Computed values

Within r2SCAN+D3(BJ), NbTe2 (P-6m2) (-1% uniaxial strain along [1-100]) is found to have an average DOS within approximately ±0.4 eV of the Fermi level of 0.745 states/eV per atom, a ΔE vs. the undeformed cell of 0.660 meV/atom and a uniaxial stress (tension positive) of -0.929 GPa.
SrNiMnGe2 (I-4m2) was studied in r²SCAN, where its average DOS within approximately ±0.2 eV of the Fermi level equals 0.429 states/eV per atom, its spin polarisation of the electronic states near the Fermi level equals 30.21 % and its maximum atom-resolved spin moment equals 3.471 μB.
Within HSE, orthorhombic Hf2NbSb (Ama2, orthorhombic) is found to have an average DOS within approximately ±0.2 eV of the Fermi level of 0.798 states/eV per atom.
Within LDA, HgAlInS2Te2 (C2) is found to have an orientationally averaged effective hole mass (harmonic average) of 0.261 m_e.
Within HSE, orthorhombic CdMn2SSe2 (Imm2, orthorhombic) (same cell size and shape as CdZn2SSe2) is found to have a theoretical band gap of 1.65 eV.
alpha-molybdenum trioxide (+1.6% isotropic strain within the (100) plane) was studied in r2SCAN+rVV10, where its maximum first-shell bond length around oxygen equals 1.964 Å and its (100) out-of-plane strain equals -2.091 %.
tetragonal Co2MnPd9 (P4/mmm, tetragonal) (same cell size and shape as MnCo2Ni9) was studied in PET-OMat-S (machine-learned potential), where its bulk modulus equals 687 GPa.
Within GGA-PBEsol, orthorhombic BaO3Zn2 (Immm, orthorhombic) (remark: without LO-TO splitting) is found to have a highest-frequency Γ mode without LO–TO splitting of 553 cm⁻¹.
rhombohedral S8Zr5 (R-3m, rhombohedral) was studied in MACE-MPA-0 (machine-learned potential) (remark: without LO-TO splitting), where its highest-frequency Γ mode without LO–TO splitting equals 359 cm⁻¹.
tetragonal CuGeP2 (I-42d, tetragonal) was studied in SevenNet-l3i5 (machine-learned potential) (remark: without LO-TO splitting), where its highest-frequency Γ mode without LO–TO splitting equals 343 cm⁻¹.
Within HSE, hexagonal yttrium phosphate (P6222, hexagonal) is found to have a theoretical Eg^dir of 6.302 eV. In the lab, YPO4 (I41/amd) shows an optical gap of 8.55 eV (powder, 7 K, exciton peak in VUV luminescence excitation spectrum).
rhombohedral zinc nitride (R-3c, rhombohedral) was studied in r²SCAN, where its crystallographic density Dx equals 6.583 g/cc, its mean NN distance equals 2.015 Å, its a equals 5.279 Å and its average of the 4 shortest interatomic distances from the Zn site equals 2.114 Å. In the lab, Zn3N2 (cubic D5_3 type, Ia-3) shows a density of 6.22 g/cm³.
Within LDA, hexagonal hafnium nitride (P-62m, hexagonal) (-1.5% isotropic strain within the (0001) plane) (remark: doubtful: the average over energy may be far from the value at the Fermi level itself, and can even change the other way) is found to have an average DOS within approximately ±0.2 eV of the Fermi level of 0.567 states/eV per atom.
Within r²SCAN, YScZn6 (P4/mmm) is found to have an average DOS within approximately ±0.2 eV of the Fermi level of 0.725 states/eV per atom.
Within HSE, orthorhombic CdK2SiTe4 (Fmm2, orthorhombic) (+1.5% isotropic strain within the (010) plane) is found to have a theoretical band gap of 1.41 eV.
monoclinic C4H2N2Te4 (P21/c, monoclinic) (under an applied pressure of 4.5 GPa) was studied in rVV10, where its a equals 4.638 Å, its unit-cell edge length b equals 12.37 Å, its cell length c equals 6.915 Å, its crystallographic density Dx equals 5.116 g/cc and its mean NN distance equals 1.509 Å.
tetragonal FeO6Sr2Ta (P4/mmm, tetragonal) (+2% isotropic strain within the (001) plane) was studied in v2-sregTM, where its average DOS within approximately ±0.2 eV of the Fermi level equals 0.220 states/eV per atom, its spin polarisation of the electronic states near the Fermi level equals -46.87 % and its maximum atom-resolved spin moment equals 3.736 μB.
Within DD-RSH-CAM, monoclinic C22H14N2 (P21/c, monoclinic) (under an applied pressure of 2 GPa) is found to have a theoretical Eg^dir of 3.419 eV.
Within r²SCAN, rhombohedral Ni3Rh3Ti2 (R-3m, rhombohedral) is found to have a crystallographic density Dx of 9.375 g/cc, a mean NN distance of 2.613 Å, an a of 5.292 Å, a cell length c of 12.72 Å and an average of the 12 shortest interatomic distances from the Ni site of 2.630 Å.
Ga4AsSb3 (I-42m) was studied in PET-OMat-S (machine-learned potential), where its V/N equals 28.4 Å^3/atom.
cubic Cs2LaO6Ru (Fm-3m, cubic) was studied in LDA (VWN), where its average DOS within approximately ±0.2 eV of the Fermi level equals 0.555 states/eV per atom.
Ru2Ir9Co (P4/mmm) (+2.4% biaxial strain in the (001) plane, other dimensions held) was studied in r²SCAN, where its theoretical band gap equals 0.00 eV.
trigonal GeHfS2Te2 (P-3m1, trigonal) was studied in rev-vdW-DF2, where its formation energy equals -0.51 eV/atom.
trigonal O8SrZn7 (P3m1, trigonal) was studied in vdW-DF-cx (remark: doubtful: it includes the strain energy of another functional's geometry), where its formation energy equals -1.74 eV/atom.